| Compound | Space group | Case | Theory | Remark | Result | experiment |
|---|---|---|---|---|---|---|
| intermetallic MnNi2 (001) surface | I41/amd, No. 141 | - | r2SCAN | - | work function Φ 4.52 eV | - |
| MgNi15Si8O32 | C2/m | (001) surface, another cut | r2SCAN+U | may be polar | surface energy γ 2.39 J/m^2 | - |
| potassium tetraperoxoniobate (K3Nb(O2)4) | I-42m, No. 121 | - | HSE06 | - | calculated E_g^dir 4.77 eV | - |
| orthorhombic GdVO3 (121) surface | - | - | RPBE | - | CO adsorption energy using the revised PBE functional of Hammer, Hansen and Nørskov -0.739 eV | - |
| Ba4BiInO8 (barium bismuth indium oxide) | Cmmm, No. 65 | - | HSE06 | - | calculated E_g^dir 2.88 eV | - |
| Bi2(SeO3)2(SeO4) | C2/c, No. 15 | - | r2SCAN+rVV10 | - | net magnetic moment μ 0.00 μB per atom | - |
| Pb2CdTeO6 | C2/c, No. 15 | - | r2SCAN | - | enthalpy of formation -1.27 eV/atom | - |
| Ti3NiZn2 | P-3m1 | (10-11) surface | r2SCAN+rVV10 | - | work function Φ 3.82 eV | - |
| Sr3Ir2O7 (strontium iridium oxide) | P2/c, No. 13 | - | r2SCAN | - | calculated E_g^dir 0.18 eV | Sr3Ir2O7 (I4/mmm): smallest direct gap 0.3 eV (single crystal, 10 K, optical conductivity from ab-plane reflectivity) |
| huanzalaite (magnesium tungstate) | - | - | r2SCAN | - | depth of the in-gap state of the self-trapped hole 1.91 eV; energy gain upon hole self-trapping 0.713 eV | - |
| AgCuHgSnSe4 | I-4, No. 82 | - | HSE06 | - | calculated band gap 0.26 eV | - |
| Cd2GeS4 | I-42m, No. 121 | - | HSE06 | - | calculated E_g^dir 3.12 eV; calculated E_g (with SOC) 3.00 eV; mass per unit volume 3.93 g/cm³; E_hull (compound itself excluded from the hull) 1 meV atom⁻¹ | - |